First-principles data

According to PET-OMat-S+D3(BJ) (machine-learned potential), In2IClBr4 (P1) has a lowest optical phonon at the zone centre (negative if imaginary) of 47.42 cm⁻¹.

According to DFT-PBEsol, orthorhombic IrPTe (Pca2_1, no. 29) has a bulk modulus of 172 GPa.

As measured, TiO2 (I41/amd) has a thermal conductivity of 13.9 W/(m K) (film, 345 nm, in the basal plane, 295 K, beam-offset time-domain thermoreflectance) and a thermal conductivity of 4.3 W/(m K) (film, 345 nm, along c, 295 K, time-domain thermoreflectance). As measured, TiO2 (anatase, I41/amd) has a thermal conductivity of 5.7 W/(m K) (300 nm polycrystalline sputtered film, through-thickness, electrical conductivity below 3 S/m, pulsed light heating thermoreflectance). At the DFT-PBEsol level, anatase TiO2 (I4_1/amd, no. 141) ((001)-plane biaxial strain: +0.8%) shows a lowest optical phonon at the zone centre (negative if imaginary) of 125.6 cm⁻¹, a mean lattice thermal conductivity at 300 K of 8.457 W/(m K), a lattice thermal conductivity across the c axis at 300 K of 10.09 W/(m K), a lattice thermal conductivity along the c axis at 300 K of 5.200 W/(m K) and a mean lattice thermal conductivity at 300 K with a single isotope of each element of 8.479 W/(m K).

In experiments on BiSeBr (Pnma), the highest zone-centre phonon is 180 cm⁻¹ (film, Raman). According to r2SCAN+D3(BJ), hexagonal BiSeBr (P6_3mc, no. 186) (remark: without LO-TO splitting) has a highest zone-center phonon frequency of 192 cm⁻¹.

According to AM05, rhombohedral CsOsF6 (R-3, no. 148) has a calculated band gap of 1.18 eV.

According to BEEF-vdW, tetragonal NbPt3 (P4/mmm, no. 123) has a formation energy of -0.43 eV per atom.

At the r2SCAN+SOC level, tetragonal V8Pd (I4/mmm, no. 139) (under an applied pressure of 3 GPa) shows a density of states within about 0.2 eV of the Fermi level of 0.988 states/eV per atom.

At the SevenNet-0 (machine-learned potential) level, tetragonal ZnRhIn2 (P4/mmm, no. 123) (remark: without LO-TO splitting) shows a highest zone-center phonon frequency of 162 cm⁻¹.

At the rVV10 level, monoclinic La2TeSeS (P2/m, no. 10) shows a volume of 34.1 Å³ per atom.

At the DFT-HSE06 level, monoclinic Ba3SrCd2Sb4 (Cm, no. 8) shows a density of 5.417 g/cm³, a mean distance to the nearest neighbour of 3.123 Å, a lattice constant a of 18.50 Å, a lattice constant b of 4.878 Å, a lattice constant c of 8.231 Å and a β of the conventional cell of 90.31 °.

At the DFT-PBEsol level, orthorhombic BaSr (Pmmn, no. 59) shows a lattice constant a of 4.264 Å, a lattice constant b of 6.982 Å, a lattice constant c of 7.377 Å, a density of 3.402 g/cm³ and a mean distance to the nearest neighbour of 4.249 Å.

At the DFT-HSE06 level, trigonal Ta2V4C3 (P3m1, no. 156) (constrained to the Ta2Nb4C3 lattice) shows a calculated band gap of 0.00 eV.

At the DFT-PBEsol level, triclinic CdSbP (P1, no. 1) shows a volume of 25.7 Å³ per atom.

At the DFT-r2SCAN level, B7P2As3Sb2 (R3m) (+3.6% biaxial strain in the (11-20) plane) shows a strain normal to the (11-20) plane of -0.818 %.

At the DFT-PBEsol level, monoclinic K2RbSc3Se6 (Cm, no. 8) (remark: without LO-TO splitting) shows a highest zone-center phonon frequency of 278 cm⁻¹.

According to BEEF-vdW, tetragonal Mg2CdHgTe4 (I-4, no. 82) has a mean electron effective mass of 0.11 electron masses.